1. orthorhombic Ag1 Ga1 Mg2 Se4 (space group No. 31), +2.4% (010) biaxial strain: HSE06@PBE calculated smallest valence-to-conduction band gap at the same k-point 2.286 eV
2. rhombohedral Hf1 Li8 O6 (space group No. 148), P = 9 GPa: HSE06@PBE calculated smallest valence-to-conduction band gap at the same k-point 7.793 eV
3. tetragonal O6 Pb2 Ti1 Zr1 (space group No. 123): WC calculated smallest valence-to-conduction band gap at the same k-point 1.656 eV
4. cubic CsSnI3, -0.8% (111) biaxial strain: r2SCAN calculated smallest valence-to-conduction band gap at the same k-point 0.267 eV
5. rock-salt BaTe (space group Fm-3m), +3.6% uniaxial strain along [001], other dimensions held: HSE06 calculated smallest valence-to-conduction band gap at the same k-point 2.574 eV
6. Zn4S3O (space group Cm), +1.2% biaxial strain in the (010) plane: HSE06@PBE calculated smallest valence-to-conduction band gap at the same k-point 1.738 eV
7. trigonal Ag2 Br1 Cl1 (space group No. 156): optB88-vdW calculated smallest valence-to-conduction band gap at the same k-point 1.062 eV
8. rhombohedral Ga1 In1 O3 (space group No. 155), -1% (11-20) biaxial strain: PBE calculated smallest valence-to-conduction band gap at the same k-point 1.631 eV; vs measured: unstrained Ga1 In1 O3 (β-Ga2O3 type, C2/m): band gap 3.3 eV (approximate)
9. cubic BaTiO3: GW (G₀W₀@PBE) calculated smallest valence-to-conduction band gap at the same k-point 3.203 eV; vs measured: band gap 3.41 eV (thermal gap from high-temperature equilibrium conductivity (above 600 C), conductivity minimum vs PO2)
10. monoclinic Ag1 Cs1 H4 O5 S1 (space group No. 8): PBE+D3(BJ) calculated smallest valence-to-conduction band gap at the same k-point 3.365 eV
11. Ca2SrTi3O9 (space group Amm2), -4.5% uniaxial strain along [100], other dimensions held: GLLB-SC calculated smallest valence-to-conduction band gap at the same k-point 4.667 eV
12. 2H-WSSe, +1% (0001) biaxial strain: PBE+D3(BJ) calculated smallest valence-to-conduction band gap at the same k-point 1.591 eV; vs measured: WSSe (alloy, P63/mmc): optical gap 1.77 eV (1 layer, micro-photoluminescence peak)